Calculated properties

Q: What does HSE06+BSE give for C10H10O4Se2 (No. 2)?
A: The electron–hole binding energy of the lowest direct excitonic state is 1.244 eV, the optical gap (lowest bright exciton) is 3.030 eV and the refractive index at λ = 589 nm from the Bethe–Salpeter equation is 2.002.

Task: estimate the PET-OMAD-S (machine-learned potential) result for Ge9Si (No. 82).
Answer: single-crystal elastic constant C44 50.79 GPa, polycrystalline Poisson's ratio ν (Hill average) 0.246, empirically predicted hardness HV 6.159 GPa, longitudinal wave velocity of the polycrystalline aggregate 4.900 km/s, transverse wave speed cT in a polycrystalline solid 2.844 km/s and θD from the mean sound velocity 333.1 K

Q: What does r²SCAN give for Hg2Zn2SSe2Te (No. 38)?
A: The heat of formation is -0.46 eV/atom.

Task: estimate the HSE06+D3(BJ) result for SbCl5 (antimony pentachloride) (No. 14) (pressure: 1 GPa).
Answer: electron band mass 0.99 m_0

Task: estimate the HSE06 result for Zn2HgCd2Se5 (No. 160) (lattice parameters set to Mg2HgZn2Se5 values).
Answer: calculated band-gap energy 1.21 eV

Q: What does HISS give for KMnCl3 (potassium manganese chloride) (No. 221) (-3% biaxial strain in (111), no Poisson relaxation)?
A: The electron band mass is 0.36 m_0.

Q: What does SevenNet-l3i5 (machine-learned potential) give for Y2O (No. 164)?
A: The volume is 20.4 Å3/atom.

In the lab, In2Te3 (F-43m) shows a volume of 35.18 Å³/atom (diffraction).
Q: What does PET-OMat-S (machine-learned potential) give for In2Te3 (indium(III) telluride) (No. 43) (remark: doubtful: it relaxed to a cell whose proportions differ from the given one's by over 8%)?
A: The volume is 32.2 Å3/atom.

Q: What does OFR2 give for Ni2FeSe4 (No. 12) (moments aligned ↑↑↓)?
A: The density of states within about 0.4 eV of the Fermi energy is 0.706 states/eV per atom, the spin polarisation in the vicinity of the Fermi level is -5.30 % and the maximum local spin moment is 1.289 μB.

Task: estimate the EAM (force field) result for Ni3Pt2Co3Fe8 (No. 38) (under biaxial strain of +1.6% in the (100) plane).
Answer: energy difference ΔE with respect to the unstrained lattice 4.640 meV atom⁻¹ and half-trace of the in-plane stress tensor (compression negative) 3.955 GPa

In the lab, unstrained CdIn2S4 (Fd-3m) shows an electron mass of 0.18 m_e.
Q: What does vdW-DF-C09 give for CdIn2S4 (R-3m) (on the lattice of CdBi2S4)?
A: The electron band mass is 0.36 m_0.

Q: What does PET-OMat-S (machine-learned potential) give for GaMn2Ta (No. 123)?
A: The softest optical mode frequency at q = 0 (negative if unstable) is 145.3 cm-1.